a single Cu adatom on Cu(111) with Ru in a quarter of its top layer was studied in transition-state theory on r2SCAN+rVV10 with PBEsol's prefactor (remark: not checked against measurements; the slab's magnetism may be an artefact; the added element's arrangement is assumed), where its rate per path of hopping in the easiest direction (25 °C) equals 9.7e+10 s⁻¹.
Within ωB97M-V//ωB97X-D3(BJ), the gas-phase dissociation WF5(OiPr) → WF5 + OiPr (remark: not checked against measurements) is found to have a bond dissociation energy at 0 K of 3.87 eV.
The reaction Hf(NMe2)4 → Hf(NMe2)3* + NMe2* (Hf(NMe2)4 = tetrakis(dimethylamido)hafnium) at a full inhibitor layer of hexamethyldisilazane (bound by SiMe3(NHSiMe3) → Si2C6H18N* + ½ H2; 1.9 per nm²) on clean Ru(0001) (1.57 nm² cell, gas at 10 Pa) was studied in transition-state theory on rev-vdW-DF2//r2SCAN+rVV10 (remark: not checked against measurements; an unconfirmed saddle; the inhibitors move aside, over an unknown barrier; the product can fall back, so it assumes a further step that takes 1 s; with estimated vibrations), where its log10 of the net rate per site in s⁻¹, ignoring competing reactions (150 °C) equals -22.3, its log10 of the net rate per site in s⁻¹, ignoring competing reactions (250 °C) equals -21.9 and its log10 of the net rate per site in s⁻¹, ignoring competing reactions (350 °C) equals -21.6.
Within r2SCAN+rVV10, the reaction Si* + F* + Hdmae(g) → Si(dmae)* + HF(g) (dmae = 2-dimethylaminoethoxide) at a top Si atom (originally bonded to 3 O and 1 F) on alpha-cristobalite SiO2 (101) surface bearing 4.9 F per square nanometre (1.63 nm² cell) (remark: not checked against measurements) is found to have a reaction energy of the ligand's uptake of -0.04 eV.
Within LAK on r2SCAN geometries, an O atom (bonded to 3 In; 1.68 Å from the defect) at interstitial H (charge -1; as a hydroxyl; nearest metals Ga at 2.3 Å, In at 2.5 Å, In at 2.8 Å, In at 3.1 Å and In at 3.4 Å) in amorphous In-Ga oxide (In:Ga = 1:1) (remark: such values missed their lab check; a learned potential made the glass; metals trap two of the electrons, and in HSE06 such forms are almost never as stable as charge +1; includes a lasting rearrangement of the glass) is found to have a quadrupole coupling C_Q of ¹⁷O of 3.07 MHz.
a pair of neutral Ru and W atoms in vacuum (lowest electronic state found, relative to the separate atoms) was studied in scalar-relativistic Hartree-Fock (remark: not checked against measurements), where its interaction energy (0.35 Å apart) equals 10822.8 eV, its interaction energy (0.4 Å apart) equals 7403.1 eV, its interaction energy (0.45 Å apart) equals 5147.7 eV, its interaction energy (0.5 Å apart) equals 3619.9 eV, its interaction energy (0.6 Å apart) equals 1929.4 eV and its interaction energy (0.7 Å apart) equals 1100.4 eV.
Within DFT (PBEsol), rutile TiO2 ((110) film clamped to the lattice of RhO2, space group Cmm2, the ideal rutile cell's axes a ≤ b) (remark: the same calculation in PBEsol on the r2SCAN+rVV10 structure missed its lab check) is found to have an optical permittivity along a of 7.40, an optical permittivity along b of 7.40 and an optical permittivity along c of 7.82.
Within r2SCAN + Boltzmann transport with a constant mean free path, Y3Cu4Sn4 in #71 (r2SCAN structure, axes a < b < c) (remark: this method missed its lab check; so anisotropic that a polycrystal's value can lie far from the mean) is found to have an ordinary weak-field Hall coefficient at 295 K (negative if electron-like) (field along a) of 6.66 ×10⁻¹⁰ m³/C, an ordinary weak-field Hall coefficient at 295 K (negative if electron-like) (field along b) of 10.6 ×10⁻¹⁰ m³/C, an ordinary weak-field Hall coefficient at 295 K (negative if electron-like) (field along c) of 15.3 ×10⁻¹⁰ m³/C and an ordinary weak-field Hall coefficient at 295 K (negative if electron-like) (averaged over directions) of 10.9 ×10⁻¹⁰ m³/C.
the RhHF5 adsorbate on Rh(111) was studied in rev-vdW-DF2, where its shortest bond from adsorbate Rh to surface Rh equals 2.71 Å, its shortest bond from adsorbate F to surface Rh equals 2.12 Å, its shortest bond from adsorbate H to surface Rh equals 1.75 Å, its longest Rh-F bond length within the adsorbate equals 2.02 Å and its Rh-H bond length within the adsorbate equals 1.92 Å.
the gas-phase reaction B(CF3)3 → B(CF3)2 + CF3 was studied in a collision-limit estimate on ωB97M(2)//PBE0-D3(BJ) (remark: not checked against measurements), where its log10 of an upper bound on the high-pressure rate constant in s⁻¹ (200 °C) equals -26.8, its log10 of an upper bound on the high-pressure rate constant in s⁻¹ (300 °C) equals -18.6 and its log10 of an upper bound on the high-pressure rate constant in s⁻¹ (400 °C) equals -12.9.
the gas-phase dissociative ionization e⁻ + Rh(CNMe) → Rh + CNMe⁺ + 2 e⁻ (CNMe: methyl isocyanide) was studied in ωB97M-V//ωB97X-D3(BJ) (remark: not checked against measurements; a ground state's spin is unsure; an atom's spin-orbit lowering may be too small), where its thermochemical threshold energy at 0 K equals 13.55 eV.
Within HSE06 on r2SCAN geometries, an O atom (bonded to 2 Ga and 1 Zn; 1.50 Å from the defect) at interstitial H (charge +1; as a hydroxyl; nearest metals Zn at 2.5 Å, Zn at 2.5 Å, In at 2.5 Å, Ga at 2.8 Å and Ga at 2.8 Å) in amorphous phase of In-Ga-Zn-O with 4:2:3 cation stoichiometry (remark: such values missed their lab check; a learned potential made the glass) is found to have a quadrupole coupling C_Q of ¹⁷O of 3.99 MHz.
In experiments on Li2AuSn (F-43m), a = 6.438 Å (diffraction). Li2AuSn in #216 was studied in RPBE, where its lattice constant a equals 6.613 Å.
a coherent epitaxial Zn film on Pd(111) (2 monolayers) was studied in r2SCAN+rVV10 (remark: the program warned about an electronic state; the slab's magnetism may be an artefact), where its work function equals 4.54 eV, its shortest distance from the first layer to substrate Pd equals 2.58 Å, its Bader charge per atom of the first layer equals 0.22 e and its magnitude of the top layer's Hirshfeld spin moment per atom equals 0.00 μB.
Within HSE06 on r2SCAN geometries, an In atom (bonded to 5 O; 3.70 Å from the defect) at an O vacancy holding two H (charge 0; as two H on metals; the missing O was bonded to 1 In, 1 Ga and 2 Zn; nearest metals In at 1.9 Å, Ga at 2.0 Å, Zn at 2.1 Å, Zn at 2.2 Å and Zn at 3.6 Å) in amorphous phase of In-Ga-Zn-O with 2:1:1 cation stoichiometry (remark: such values missed their lab check, which had only other elements; a learned potential made the glass) is found to have a quadrupole coupling C_Q of ¹¹⁵In of -265 MHz.
a near-interface Ga dangling bond with three N back-bonds at SiO2 on both polar faces of GaN (0.7 Å into the GaN from interface 1, the Ga face, (0001), of GaN against SiO2) was studied in HSE06 hybrid DFT (remark: one site in one model; this method failed its lab check on Si and SiC), where its transition level above valence band of GaN (+1/0) equals 3.00 eV, its transition level below conduction band of GaN (+1/0) equals 0.21 eV, its transition level above valence band of amorphous SiO2 (+1/0) equals 4.04 eV and its transition level below conduction band of amorphous SiO2 (+1/0) equals 3.43 eV.
Within LDA on r2SCAN+rVV10 geometries, a vacuum-separated ZrO2 (100) slab containing 8 cation planes and constructed from the tetragonal structure (space group P42/nmc) (indexed on a 3.6 × 3.6 × 5.2 Å cell, with 3 H2O taken up on each face per 37 Å² cell) (remark: not checked against measurements; some molecules are loosely bound and turn easily; sensitive to the arrangement of H) is found to have a magnitude of the difference between its faces' vacuum levels of 0.01 eV.
Al(CH3)2Cl adsorbed on Al-terminated Al3Ta(110) was studied in RPBE//rev-vdW-DF2 (remark: the same calculation in rev-vdW-DF2 missed its lab check on binding energies), where its harmonic free energy of adsorption at 10 Pa (200 °C) equals 0.77 eV, its harmonic free energy of adsorption at 10 Pa (300 °C) equals 1.05 eV and its harmonic free energy of adsorption at 10 Pa (400 °C) equals 1.32 eV.
AlMe2Cl adsorbed on bare cubic TaN(100), distorted (coverage 0.65 per nm², intact) was studied in r2SCAN+rVV10 (remark: the thin slab distorts; the surface is metastable, as it has a lower form), where its shortest bond from adsorbate C to surface Ta equals 2.61 Å, its shortest bond from adsorbate Cl to surface Ta equals 2.60 Å, its shortest bond from adsorbate Al to surface N equals 1.86 Å, its largest change in Al-Cl bond length on adsorption equals 0.155 Å and its largest change in Al-C bond length on adsorption equals 0.072 Å.
Within ωB97M-V//ωB97X-D3(BJ), the gas-phase dissociative ionization e⁻ + IrCp(C2H4)2 → IrCp(C2H4)⁺ + C2H4 + 2 e⁻ (remark: not checked against measurements) is found to have a thermochemical threshold energy at 0 K of 8.91 eV.
orthorhombic Pca21 HfO2 in which Y takes 12.5% of the metal sites by filling one adjacent metal plane after another normal to the a axis and 3.12% of the O atoms are removed to balance the charge (stress-free, Hf28Y4O62 cell, uniform polarization reversal with the polar and spacer layers swapping roles) was studied in r2SCAN+rVV10, where its volume per cation site (at the transition state) equals 33.90 Å³ and its theoretical band gap (at the transition state) equals 4.54 eV.
An O atom (bonded to 3 In at 2.13 to 2.16 Å) in amorphous In-Zn oxide (In:Zn = 2:1) (defect-free, quenched sample 2) was studied in r2SCAN with semicore states (remark: such values missed their lab check; a learned potential made the glass), where its quadrupole coupling C_Q of ¹⁷O equals 5.02 MHz.
Within PBEsol on r2SCAN+rVV10 geometries, Hf-site Si at the (011) head-to-tail 90° domain boundary in ferroelectric Pca21 Hf0.5Zr0.5O2 (a twin that exchanges b and c, by the operation (a,c,b), cations ordered in planes that alternate along a, charge 0, defect at (0, 0, 0) of the non-polar parent's cell, one defect per 75 Å² of wall) (remark: not checked against measurements) is found to have a size of its energy difference between the two domains of 0.000 eV.
Within transition-state theory on optB88-vdW//r2SCAN+rVV10, the reaction HfCp(NMe2)3 → C11H22HfN3* + H* (by C-H scission; HfCp(NMe2)3 = (cyclopentadienyl)tris(dimethylamido)hafnium) at a full inhibitor layer of 1-hexyne (bound by BuCCH → C6H9* + ½ H2; 5.4 per nm²), less one molecule per cell, on clean W(110) (1.48 nm² cell, gas at 10 Pa) (remark: not checked against measurements; an unconfirmed saddle; with estimated vibrations) is found to have a Arrhenius activation energy of the reaction from the adsorbed state (250 °C) of 2.45 eV, a log10 of the rate constant of the reaction from the adsorbed state in s⁻¹ (250 °C) of -15.4 and a log10 of the reaction probability per collision (250 °C) of -27.7.
wurtzite Al0.67Sc0.33N alloyed with Mg and Hf at 8.33% and 8.33% of the cation sites, respectively (stress-free, one quasi-random Al24Sc16Hf4Mg4N48 cell) was studied in r2SCAN+rVV10, where its mean Born effective charge of Mg (perpendicular to c) equals 1.88 e, its mean Born effective charge of Mg (along c) equals 2.08 e, its mean Born effective charge of N (perpendicular to c) equals -2.80 e and its mean Born effective charge of N (along c) equals -3.03 e.
Within r2SCAN ΔSCF on r2SCAN+rVV10 geometries, a Cl atom (in BCl2; bonded to B; one of 2 alike) of the adsorbed product of the step Si-H* + BCl3 → Si-BCl2* + HCl on dimerized Si(100) (2×1) with a monolayer of H, one on each dimer atom (coverage 0.85 per nm²) (remark: its lab check passed, but had no case like this; the product may have lower forms) is found to have a core-level Cl 2p3/2 binding energy (from the vacuum level of the adsorbate-free surface, calibrated to one measured line) of 204.71 eV.
O3 adsorbed on GaN(0001), with OH on three in four of the top Ga atoms and H2O on the rest (coverage 0.95 per nm², intact) was studied in r2SCAN+rVV10 (remark: the slab has an unscreened polarization field; the surface is metastable, as it has a lower form), where its deformation energy of the surface equals 0.02 eV, its deformation energy of the adsorbate equals 0.00 eV, its interaction energy of the deformed adsorbate and surface equals -0.34 eV, its nonlocal dispersion term of the adsorption energy equals -0.13 eV, its zero-point energy change on adsorption equals 0.03 eV and its highest harmonic wavenumber of the adsorbate equals 1217 cm-1.
Within ωB97M-V without VV10//ωB97X-D3(BJ), gaseous Y(EtCp)2 (name: bis(ethylcyclopentadienyl)yttrium) (remark: not checked against measurements) is found to have a mean static electronic polarizability of 39.2 Å³.
the aqueous equilibrium [Ru(NH2OH)(H2O)5]²⁺ ⇌ [Ru(NH2OH)(OH)(H2O)4]⁺ + H⁺ (ligand, in any protonation state: hydroxylamine) was studied in ωB97M-V/SMD//B3LYP-D4 with 12 explicit outer waters plus a DLPNO-CCSD(T) correction found without them (remark: the same calculation in ωB97M-V/SMD missed its lab check; the method's mean absolute error on like measurements is 1.9 log units), where its pKa at 25 °C equals 7.6.
Within optB88-vdW//rev-vdW-DF2, the reaction SiI* + H* → HI* + Si* on Si-terminated NiSi2(111) (remark: the same calculation in rev-vdW-DF2 missed its lab check; the top lies below the separated reactants or products) is found to have an activation barrier from the separately adsorbed reactants of 0.95 eV.
Cl on O's site in amorphous In-Ga-Zn oxide (In:Ga:Zn = 2:1:2) (at an O site originally bonded to Zn at 1.98 Å, In at 2.08 Å, In at 2.09 Å) was studied in r2SCAN meta-GGA (remark: a learned potential made the glass; not checked against measurements; one site in one model; in a larger cell the conduction band may take its electrons; the ion has left its site, so it's more like an interstitial near a neutral vacancy), where its transition level below conduction band (+1/-1) equals -0.63 eV.
gaseous AlClBr2 (name: dibromochloroaluminium) was studied in r2SCAN-D4//ωB97X-D3(BJ) (remark: not checked against measurements), where its vertical electron affinity equals 0.27 eV, its adiabatic electron affinity equals 1.60 eV and its anion vertical detachment energy equals 2.74 eV.